DFT results

zircon-type ytterbium orthoarsenate, [001] axis strained uniaxially by +1.5% by r2SCAN → volume per atom 13 Å³ per atom [experimental value: unstrained YbAsO4 (I41/amd): volume = 12.64 Å³/atom (293 K, diffraction)]
ordered HgS0.25Se0.25Te0.5 [C2/m] by PET-OMat-S (machine-learned potential) → heat of formation 0.0 eV/atom
ordered LiAlSe0.5S1.5 [Amm2], P1 atomic arrangement with 50% mixed pairs by SG4 (remark: doubtful) → harmonic mean of the directional hole effective masses 1.365 m_e
Au5CaSi2 [Immm] by PBEsol → heat of formation -0.4 eV/atom
TaNO [C2/m] by r2SCAN (remark: doubtful) → harmonic mean of the directional hole effective masses 1.144 m_e
SnCuNi2 [Amm2] by SevenNet-0 (machine-learned potential) → lowest zone-centre optic mode frequency (negative when imaginary) 70.12 1/cm
In6SnNi2Pd [Pm] by SevenNet-0 (machine-learned potential) (remark: doubtful: it relaxed to a cell whose proportions differ from the given one's by over 8%) → bulk modulus K 59 GPa
SiC [P3m1], -2% uniaxial strain along [1-100] by LDA → harmonic mean of the directional hole effective masses 0.639 m_e, E(ε) − E(0) 6.244 meV atom⁻¹, uniaxial stress σ (positive in tension) -9.744 GPa [experimental value: unstrained SiC (α, hexagonal, P63mc): hole mass = 1 m_e]
GaMgSiN3 [Cc], under biaxial strain of +2% in the (001) plane, other dimensions fixed by HSE06+BSE → n at 589 nm including e–h interaction 2.263
TiAl2BaO6 [I-42m] by MACE-MPA-0 (machine-learned potential) → volume per atom 11 Å³ per atom
In2YAgI6 [R3] by HSE06 (remark: doubtful: the cell's symmetry or starting geometry may have kept it from a lower structure) → heat of formation -1.0 eV/atom
Al6AgCoRu2 [Amm2], at 20 GPa by r2SCAN+SOC → average DOS within approximately ±0.2 eV of the Fermi level 0.330 states/eV per atom
CaCdOS [P63mc], +1.5% uniaxial strain along [0001] by SCAN → conduction-band effective mass 0.29 m_e
PdPtIr2 [P4/mmm] by r2SCAN+rVV10 → average DOS within approximately ±0.2 eV of the Fermi level 1.154 states/eV per atom, mean carrier speed at the Fermi energy 4.018 10⁵ m/s
Fe3Co3Pt2 [Fmmm], -0.75% biaxial strain in the (010) plane by r2SCAN (remark: doubtful: it relaxed to a cell whose proportions differ from the given one's by over 8%) → average DOS within approximately ±0.2 eV of the Fermi level 0.642 states/eV per atom, degree of spin polarisation around EF -61.38 %, maximum local spin moment 3.215 μB, E(ε) − E(0) 1.156 meV atom⁻¹, avg. in-plane stress (+ = tension) -2.122 GPa
C2H8Cl2N4Te2Zn [P-1] by PBEsol → calculated Eg (direct) 2.774 eV
Au4CaP2 [Cmmm] by PBEsol → optical reflectivity at a wavelength of 589 nm 53.88 %, RI at 589 nm 3.043, optical constant k at λ = 589 nm 3.170, RI at 193 nm 1.655, optical constant k at λ = 193 nm 1.574
tungsten(IV) telluride [P-6m2], -1.5% equibiaxial strain in (0001) by rev-vdW-DF2 → E(ε) − E(0) 5.607 meV atom⁻¹, avg. in-plane stress (+ = tension) -2.318 GPa
C28H22O2S4 [P2_1/c], at 2 GPa by r2SCAN+D3(BJ) (remark: doubtful: two programs disagree under rVV10) → harmonic mean of the directional hole effective masses 1.301 m_e
CuHfSiAs [P4/nmm] by r2SCAN → cell parameter a 3.619 Å, length of lattice vector c 9.672 Å, calculated density 9.045 g/cc, mean NN distance 2.579 Å, minimum first-shell distance around Cu 2.508 Å, longest center-to-vertex distance in the Cu coordination polyhedron 2.559 Å [experimental value: a = 3.634, c = 9.601 Å]
Ti3Sn [Pm-3m], +1.2% biaxial strain in the (110) plane by r2SCAN+SOC → volume per atom 18 Å³ per atom
Hg2Be4SeTe5 [P3m1] by HSE06 → volume per atom 25 Å³ per atom
GaMn2Ti [P4/mmm] by MACE-MPA-0 (machine-learned potential) → volume per atom 13 Å³ per atom
caesium cyanide [Pmmn] by r2SCAN → static εr 5
Al5Cu3NiCo [P4mm] by rev-vdW-DF2 → net magnetization 0.1 μB per atom
Cd4PbSe5 [Imm2], [001] axis strained uniaxially by -4.5% by PET-MAD-S 1.6+D3(BJ) (machine-learned potential) → volume per atom 30 Å³ per atom
ordered Hf0.5Zr0.5Ta2MoC3 [Pm], -1.5% equibiaxial strain in (010) by r2SCAN+SOC → average DOS within approximately ±0.4 eV of the Fermi level 0.258 states/eV per atom
CeMnCuGe2 [I-4m2] by MACE-MPA-0 (machine-learned potential) → elastic tensor component C44 57.93 GPa, ν (Hill average) 0.252, polycrystalline longitudinal sound velocity 4.529 km/s, shear sound speed (polycrystalline) 2.607 km/s, θD from elastic constants 328.2 K
Mn2C [Pnnm], 90° spiral spin structure by PBEsol → cell parameter a 4.330 Å, b lattice parameter 4.500 Å, length of lattice vector c 2.762 Å, calculated density 7.522 g/cc, mean NN distance 1.895 Å
Ta2Co7 [C2/m] by r2SCAN → heat of formation -0.1 eV/atom
Hf2CaKO6 [Cmmm] by SevenNet-0 (machine-learned potential) → heat of formation -2.9 eV/atom
HfTaS2Se2 [P-3m1] by HSE06 → average DOS within approximately ±0.2 eV of the Fermi level 0.353 states/eV per atom